Compound  Space group  System  Functional  Remark  Result  observed
AlGaPdLa  R3m  (11-20)-oriented surface, 6.4 Å thick layer  MGGAC  -  computed band gap 0.00 eV  -
SnPd8  I4/mmm  -  r2SCAN  -  volume 15.4 Å³ per atom  -
Sn2Ge8Se3S3Te4  Amm2  -  PBEsol  doubtful: the cell and its end members may not have kept one structure  energy of mixing from SnGe4Se3Te2 and SnGe4S3Te2 in the I4mm structure 3.114 meV/atom  -
Zn4Cu4Hf  I4/mmm  -  r²SCAN+SOC  -  density of states within about 0.4 eV of the Fermi level 0.314 states/eV per atom  -
CrNaSe2  P-3m1  neutral Se self-interstitial, 36 atoms per supercell  r²SCAN+rVV10  -  net spin moment of the cell 27 μB; largest spin moment on one atom 3.047 μB  -
InAg2Y3  P4/mmm  (101)-oriented surface, 6.8 Å thick layer  LDA  -  computed band gap 0.00 eV  -
FeUAs2  P4/nmm  Co incorporated on the Fe sublattice, 12.5% Co doping  PBEsol  -  density of states within about 0.4 eV of the Fermi level 1.625 states/eV per atom; spin polarisation near the Fermi level 14.81 %  -
ordered GaAs0.5Sb0.5  Pmn21  -  HISS  -  computed band gap 0.95 eV  GaAs0.5Sb0.5 (alloy, F-43m): band gap = 0.81 eV
ZnCu5O8  F-43m  neutral Zn antisite on the Cu site (6-fold site), 28 atoms per supercell  r²SCAN+D4  -  density of states within about 0.4 eV of the Fermi level 0.353 states/eV per atom; spin polarisation near the Fermi level 59.66 %; net spin moment of the cell 11.01 μB; largest spin moment on one atom 0.970 μB  -
LaRhPF  P4/nmm  (100) surface, 9.7 Å film  PBEsol+DMFT  -  largest lasting moment of a d shell in the paramagnet 0.043 μB; largest instantaneous moment of a d shell 1.212 μB; mass enhancement of the quasiparticles 1.046  -
NiHf2P  P-1  Se incorporated on the P sublattice, 1 of 8 replaced  PBEsol  -  density of states within about 0.4 eV of the Fermi level 0.634 states/eV per atom  -
Au4Si  C2221  (110)-oriented surface, 14.0 Å thick layer  PBEsol  -  work function 5.07 eV  -
WBi2O6  P42/mnm  neutral interstitial H atom, 36-atom supercell, referenced to the pure elements  HSE06  doubtful: it includes the strain energy of another functional's geometry  formation energy 2.27 eV  -
MgPt7  Fm-3m  -  r²SCAN+SOC  -  density of states within about 0.4 eV of the Fermi level 0.939 states/eV per atom  -
BaAl2S4  -  (100) film, about 8 Å thick (on the ordered crystal's own axes), with Te for the outermost S  HSE06  -  computed band gap 3.44 eV  -
ZnCd2SeTe2  Cm  As incorporated on the Se sublattice, 1 of 6 replaced  HSE06  doubtful: it includes the strain energy of another functional's geometry  substitution energy 2.25 eV  -
NbTaCu6Se8  I-4m2  Sb incorporated on the Se sublattice (next to 3 Cu and 1 Ta), 1 of 16 replaced  r²SCAN+D3(BJ)  -  computed widest gap near the Fermi level 1.155 eV; computed gap between filled and empty levels 0.000 eV  -
Heusler GaMnCo2  -  Sb incorporated on the Ga sublattice, 1 of 8 replaced  PET-OMat-S (machine-learned potential)  -  substitution energy 0.55 eV  -
V2Mg2O7  C2/m  neutral O vacancy (2-fold site), 33 atoms per supercell  DD-RSH-CAM  -  computed widest gap near the Fermi level 5.598 eV; computed gap between filled and empty levels 5.598 eV; net spin moment of the cell 2 μB; largest spin moment on one atom 0.806 μB  -
Ni8Zr3HfMg4  I4/mmm  -  PET-OMat-S (machine-learned potential)  -  shear modulus (Hill average) 43.72 GPa; Young's modulus (Hill average) 116.1 GPa; highest zone-centre vibration of the computed cell 293.0 cm⁻¹; energy of mixing from MgZrNi2 and MgHfNi2 in the P4/mmm structure -0.306 meV/atom; Poisson's ratio (Hill average) 0.328; longitudinal speed of sound in a polycrystal 4.966 km/s  -
Pd3CuSr4  Pm  -  PET-MAD-S 1.6 (machine-learned potential)  -  transverse speed of sound in a polycrystal 1.768 km/s; elastic Debye temperature 183.3 K  -
chalcopyrite AlAgTe2  -  W incorporated on the Ag sublattice, 1 of 8 replaced  HSE06  doubtful: a missing or small moment may come from starting with too little spin, or none  computed widest gap near the Fermi level 0.744 eV; computed gap between filled and empty levels 0.000 eV; net spin moment of the cell 1 μB; largest spin moment on one atom 0.532 μB  undoped AlAgTe2 (I-42d): band gap = 2.35 eV
PdLa3  Pnma  (100)-oriented surface, 7.2 Å thick layer  rev-vdW-DF2  -  density of states within about 0.2 eV of the Fermi level 1.271 states/eV per atom  -
Ga2AlN2P  P63mc  -  PBEsol  -  bulk modulus 136 GPa  -
InCuCoNb  F-43m  (110)-oriented surface, 10.8 Å thick layer  HSE06  doubtful: it includes the strain energy of another functional's geometry  surface energy 1.89 J/m²  -
CuGeO3  C2/m  2D sheet, 1-layer  r2SCAN  not the ground state  ionization energy 6.87 eV  -
Cu3SbS4  Pmn21  Si substituting for Cu (site 1 of 2), 1 in 12  LDA  -  density of states within about 0.4 eV of the Fermi level 0.446 states/eV per atom  -
MnRh2Sb  I4/mmm  -  r2SCAN  -  volume 15.3 Å³ per atom  -
RhMg4Ca  Pmma  neutral Ca antisite on the Rh site, 48 atoms per supercell  HSE06  -  density of states within about 0.4 eV of the Fermi level 0.459 states/eV per atom  -
Zr2TiMoC4  R3m  P substituting for C (next to 3 Mo and 3 Zr), 1 in 16  r2SCAN  -  lattice constant a 3.247 Å; lattice constant c 31.42 Å; change in volume per atom 3.296 %  -
Ti5ZrGe3  Amm2  -  AM05  -  density of states within about 0.4 eV of the Fermi level 0.777 states/eV per atom  -
Ca4Co8Ga11Ge  Imm2  -  PBEsol  -  density of states within about 0.4 eV of the Fermi level 0.656 states/eV per atom  -